Computed values

[DFT (PBEsol)] Ba2PbF6 (space group #71), -0.8% (010) biaxial strain: calculated smallest direct gap = 5.274 eV
[M08-HX] MgLiVO4 (space group Cmcm), at 2.5 GPa: calculated smallest direct gap = 8.931 eV [observed: MgLiVO4 (Cmcm) at ambient pressure: band gap = 3.43 eV (powder, UV-Vis diffuse reflectance)]
[HSE06 hybrid DFT] GeSi6C7 (space group #119): calculated smallest direct gap = 2.326 eV
[PBEsol+U] CsLuS2 (space group R-3m): calculated smallest direct gap = 2.550 eV
[DFT (PBEsol)] KSbS2 (space group #15), +1.5% [010] uniaxial strain, lateral dimensions fixed: calculated smallest direct gap = 1.508 eV [observed: unstrained KSbS2 (C2/c): band gap = 1.67 eV (polycrystal, 300 K, database entry flagged as not calculated)]
[HISS] CuTlO2 (space group #166) (remark: doubtful): calculated smallest direct gap = 1.737 eV
[DD-RSH-CAM] Sn2ZrF8 (space group #12), +1.2% (001) biaxial strain: calculated smallest direct gap = 6.996 eV
[r²SCANh] LiSe2 (space group #14): calculated smallest direct gap = 1.084 eV
[DFT (PBEsol)] Na2TeO4 (space group #139) (remark: doubtful: two programs disagree under PBEsol): calculated smallest direct gap = 1.687 eV
[HSE06 hybrid DFT] MgSO4 (space group #216): calculated smallest direct gap = 7.108 eV
[AM05] ScAuO2 (space group #194), -0.5% (0001) biaxial strain: calculated smallest direct gap = 2.038 eV
[HSE06 hybrid DFT] Ba2GeTe2F2 (space group #115): calculated smallest direct gap = 1.725 eV
[HSE06 hybrid DFT] Cd2MgS3 (space group #186): calculated smallest direct gap = 2.713 eV
[HSE06 hybrid DFT] NaAg2ScCl6 (space group #148), +2% [1-100] uniaxial strain, lateral dimensions fixed (remark: doubtful: the cell may not be fully relaxed): calculated smallest direct gap = 4.766 eV, strain-induced change in total energy = 1.120 meV atom⁻¹
[revM11] CsRbSe (space group #131): calculated smallest direct gap = 5.931 eV
[r²SCAN+SOC] double perovskite Ba2ZnWO6, +3.6% (110) biaxial strain, out-of-plane dimension fixed: calculated smallest direct gap = 3.347 eV
[rMGGAC] NaBaOH (space group #129): calculated smallest direct gap = 2.745 eV
[DD-PBE0] zinc-blende GaN (space group F-43m), +3% uniaxial strain along [111], other dimensions held: calculated smallest direct gap = 2.660 eV [observed: unstrained GaN (cubic, F-43m): band gap = 3.3 eV]
[DD-r²SCANH] HgSiF6 (space group R-3): calculated smallest direct gap = 8.704 eV
[DFT (PBEsol)] MgO (space group R3m), on the lattice of ZnO: calculated smallest direct gap = 3.603 eV [observed: unstrained MgO (NaCl type, Fm-3m): band gap = 8.0 eV]
[r2SCAN meta-GGA] Zr3TiO8 (space group #215), +1.6% (001) biaxial strain: calculated smallest direct gap = 3.858 eV
[LC-ωPBE] CuAu-ordered CuInS2: calculated smallest direct gap = 6.210 eV [observed: CuInS2 (chalcopyrite, I-42d): band gap = 1.5 eV]
[HSE12s] Ge3Bi2Se2Te4 (space group #160) (remark: doubtful: the gap is so narrow that the bands may be crossed or inverted): calculated smallest direct gap = 0.549 eV
[HSE06+D3(BJ)] TeS2 (space group C2), +2.4% biaxial strain in the (100) plane: calculated smallest direct gap = 1.935 eV